DFT results

crystal	symmetry	system	theory	remark	result	measured
ordered SnSe0.5Te0.5	Pmmn, orthorhombic	constrained to the Pb2SeTe lattice	TASK	-	average DOS within approximately ±0.2 eV of the Fermi level 0.016 states/eV per atom	-
B1 Ga3 Ta3	Imm2, orthorhombic	-	PET-OMAD-S (machine-learned potential)	doubtful: the cell and its end members may not have kept one structure	mixing energy relative to Ta3B4 and Ta3Ga4 in the Immm structure 157.9 meV/atom	-
Al1 Ga1 Rh4 Sn2	Pmmm, orthorhombic	-	HSE06 hybrid DFT	-	ΔHf -0.77 eV/atom	-
Au1 Ge1 La1 Zn2	I4mm, tetragonal	-	DFT (PBEsol)	-	lowest zone-center optical phonon frequency (negative if imaginary) 63.00 cm⁻¹; e-ph resistivity at 300 K (I ∥ ab) 23.63 uOhm cm; c-axis electron-phonon resistivity at 300 K 29.46 uOhm cm; electron-phonon mass enhancement parameter λ 0.445; average distance an electron travels between collisions at 300 K 6.957 nm	-
defect chalcopyrite manganese gallium sulfide	-	+1.5% equibiaxial strain in (001)	r2SCAN meta-GGA	-	V/N 22.1 Å³ per atom	unstrained MnGa2S4 (C2/c): volume 20.77 Å³/atom (diffraction)
Bi1 O6 Ra2 Sc1	Fm-3m, cubic	-	DFT (PBEsol)	-	ΔHf -2.45 eV/atom	-
C1 Si6 Sn3	Imm2, orthorhombic	-	HSE12s	-	V/N 21.6 Å³ per atom	-
cubic strontium titanium trioxide	-	sheared by +2.25% between the [110] and [001] axes	DFT-LDA	-	strain energy 2.223 meV/atom; tangential stress 2.780 GPa	-
Cd1 Se2 Te2 Zn3	Cm, monoclinic	-	HSE06 hybrid DFT	-	lowest zone-center optical phonon frequency (negative if imaginary) 40.65 cm⁻¹	-
brownmillerite Ca2Co2O5	Ima2, orthorhombic	-	r2SCAN meta-GGA	not the ground state	average DOS within approximately ±0.4 eV of the Fermi level 0.228 states/eV per atom; near-EF spin polarization -17.10 %; largest local spin magnetic moment μ_spin 2.789 μ_B	-
cubic cesium cadmium trichloride	-	+4.5% biaxial (001) strain at constant perpendicular cell length	r2SCAN meta-GGA	-	strain energy 24.68 meV/atom; average of the two in-plane principal stresses (tension taken as positive) 2.898 GPa	-
Co7 Cu1	Fm-3m, cubic	-	HSE06 hybrid DFT	doubtful	average DOS within approximately ±0.2 eV of the Fermi level 0.306 states/eV per atom	-